HSE06 gives a 2D form of Al2 S1 Se1 (space group P63mc) (1 monolayer) an ionization potential of 6.6 eV. PBE gives a (100)-oriented surface of β-GeTe (18.0 Å slab) (remark: doubtful: the cells may differ in a second way, such as a distortion that only some of them made, so their differences needn't come from the stated change) an electron affinity of 3.7 eV. As measured, GeTe (R3m) has an electron affinity of 4.2 eV (2e+20 carriers per cm³, from Al-Al2O3-GeTe junction, tunnelling). EAM (force field) predicts that intermetallic NiPtCo2Al8 (space group P422) (remark: doubtful: it relaxed to a cell whose proportions differ from the given one's by over 8%) has a volume per atom of 16 A^3/atom. r²SCAN gives intermetallic KMnBi (space group P4/nmm) a largest atomic spin magnetic moment of 4.276 μB. In the lab, it shows an ordered moment of 4.5 μB (powder, for Mn, 8.5 K, neutron diffraction). HSE06 gives a 2D form of In2 Sb4 Se6 Te3 a computed energy gap of 0.7 eV. PBEsol+D3(BJ) predicts that the (010) surface of Cd2SSe (space group Pmc21) (14.6 Å film) has an ionization potential of 5.7 eV. PBEsol predicts that a (11-20)-oriented surface of hafnium tungsten nitride HfWN2 (space group P-6m2) (3.7 Å slab) has a vacuum work function of 3.0 eV. PBEsol gives WCoMo2 (space group C2/m) a DOS within ~0.4 eV of EF of 0.987 states/eV per atom.